DFT results

r²SCAN run on TaTiSi2As2 (space group P4mm), on the lattice of TaVSi2As2 finished: phonon-limited in-plane resistivity ρab at room temperature = 16.15 uOhm cm, ρph(300 K) along c = 73.24 uOhm cm, EPC constant λ = 0.335, electron mean free path at room temperature = 10.59 nm
AM05 run on Zr2AuAl2 (space group P4/mbm) finished: near-Fermi-level density of states (DOS, window half-width ≈ 0.2 eV) = 0.377 states/eV per atom
r2SCAN+SOC run on Ba-Cu-Sn compound BaCuSn2 (space group R-3m) finished: near-Fermi-level density of states (DOS, window half-width ≈ 0.2 eV) = 0.306 states/eV per atom, Fermi velocity averaged over the Fermi surface = 7.010 10⁵ m/s
MACE-MPA-0 (machine-learned potential) run on Nb-Co-Al-Ga compound Nb3CoAl3Ga2 (space group P-62m) finished: incompressibility = 167 GPa
AM05 run on potassium thallium chloride (K2TlCl3) (space group Immm) finished: calculated direct gap Eg,dir = 4.043 eV
RS-DDH run on CsBrF2 (space group R-3m), +1.5% biaxial strain in (0001), no Poisson relaxation finished: calculated direct gap Eg,dir = 6.975 eV
PET-MAD-S 1.6 (machine-learned potential) run on potassium lanthanum oxide (KLaO2) (space group R-3m), P = 5 GPa finished: volume per atom = 17 Å³ per atom; vs measured: KLaO2 (R-3m) at ambient pressure: volume = 18.49 Å³/atom (diffraction)
HSE06 run on GaAl2BSb4 (space group Pm) finished: volume per atom = 26 Å³ per atom